Simulation summary

bcc arsenic was studied in CHGNet 0.3.0 (machine-learned potential) (remark: doubtful: it includes the strain energy of another functional's geometry), where its energy relative to the Pm-3m structure equals 294.0 meV/atom.
RuFe₆ in #12 (uniaxial strain ε = +3% along [010]) was studied in PBEsol, where its density of states within about 0.2 eV of the Fermi level equals 0.978 states/eV per atom, its spin polarisation near the Fermi level equals 26.82 %, its largest spin moment on one atom equals 2.341 μB, its energy relative to the unstrained cell equals 7.610 meV/atom and its uniaxial stress, positive in tension equals 7.210 GPa.
SiC in C2/c was studied in PBEsol, where its volume equals 10.2 Å³ per atom. In experiments on SiC (R3m), the volume is 10.36 Å³/atom (diffraction).
KIn2CAs in P4mm was studied in PET-OMat-S (machine-learned potential), where its volume equals 27.2 Å³ per atom.
SbNbCSn in #156 (at 0.5 GPa) was studied in MACE-MPA-0 (machine-learned potential) (remark: doubtful: it relaxed to a cell whose proportions differ from the given one's by over 8%), where its volume equals 19.7 Å³ per atom.
BaGaGeH in P3m1 (+3% biaxial strain in the (11-20) plane) was studied in r2SCAN, where its calculated band gap equals 0.18 eV.
Within PBE+D3(BJ), Al₂AsSb in #160 (+1.5% (0001) biaxial strain) is found to have a volume of 26.4 Å³ per atom.
InAlPAs in #25 (at 2 GPa) was studied in mBJ, where its calculated smallest direct gap equals 1.872 eV.